First-principles data

crystal; symmetry; case; experiment; functional; remark; result
W3NbS7Se; P3m1, trigonal; +1% biaxial strain parallel to (0001); -; r2SCAN+D3(BJ); -; "lattice constant a 3.255 Å; lattice constant c 24.70 Å; density 6.942 g/cm³; mean distance to the nearest neighbour 2.439 Å; shortest distance from S to its first shell of neighbours 2.415 Å; longest distance from S to its first shell of neighbours 2.453 Å"
CsHgSbSe3; Cmc2_1, orthorhombic; -1% biaxial strain parallel to (100); -; PET-OMat-S (machine-learned potential); -; volume 33.7 Å³ per atom
Ba2Zn3As2O2; I4/mmm; -; c = 19.713 Å; PBEsol; doubtful; "lattice constant c 19.47 Å; mean distance from the Ba site to its 4 nearest neighbours 2.704 Å"
SnSi4C5; R3m, rhombohedral; +3% [11-20] uniaxial strain, lateral dimensions fixed; -; GFN1-xTB (tight binding); -; "hole mass (harmonic mean over directions) 1.130 m_e; energy relative to the unstrained cell 12.29 meV/atom; uniaxial stress, positive in tension 10.97 GPa"
orthorhombic RuB2; -; uniaxially strained by +1% along [001]; -; r2SCAN; -; lowest optical phonon at the zone centre (negative if imaginary) 138.7 cm⁻¹
LaRu4P12; Im-3, cubic; (001) plane strained biaxially by -1.5%, remaining dimensions unchanged; -; r2SCAN; -; density of states within about 0.4 eV of the Fermi level 0.152 states/eV per atom
Ga2AlN3; P3m1, trigonal; uniaxially strained by -1.5% along [11-20]; -; CHGNet 0.3.0 (machine-learned potential); -; "energy relative to the unstrained cell 1.525 meV/atom; uniaxial stress, positive in tension -2.927 GPa"
Ti2NBr; P-6m2, hexagonal; -1% biaxial strain parallel to (0001); -; PBE; without LO-TO splitting; top optical phonon 406 cm⁻¹
TiNiSi; F-43m; -; -; PBEsol; -; "elastic constant C44 109.5 GPa; Poisson's ratio (Hill average) 0.254; longitudinal speed of sound in a polycrystal 7.581 km/s; transverse speed of sound in a polycrystal 4.354 km/s; elastic Debye temperature 597.4 K"
cubic SrZrO3; Pm-3m, cubic; -; SrZrO3 (Pnma): volume = 13.79 Å³/atom (diffraction); PBE; -; volume 14.5 Å³ per atom
PbSi; I-4m2, tetragonal; -; -; PBE; -; "density of states within about 0.2 eV of the Fermi level 0.494 states/eV per atom; mean Fermi velocity 11.45 10⁵ m/s"
LiOsPb2O6; Fm-3m, cubic; -; -; r2SCAN; -; energy of formation -1.34 eV per atom
BaSrTi2O6; Pm; -3% uniaxial strain along [100]; -; LDA+U; -; mean electron mass 0.66 electron masses
NiAg2Cu4; I4mm, tetragonal; 4 GPa; -; PBEsol; -; "lattice constant a 2.744 Å; lattice constant c 23.08 Å; density 10.10 g/cm³; mean distance to the nearest neighbour 2.488 Å; shortest distance from Ni to its first shell of neighbours 2.408 Å; longest distance from Ni to its first shell of neighbours 2.410 Å"
Pb2SnTiO6; P4mm, tetragonal; 3 GPa; -; HSE06; -; theoretical smallest direct gap 3.244 eV
LaAlSe3; P63/mmc; -; -; LDA; -; theoretical band gap 0.20 eV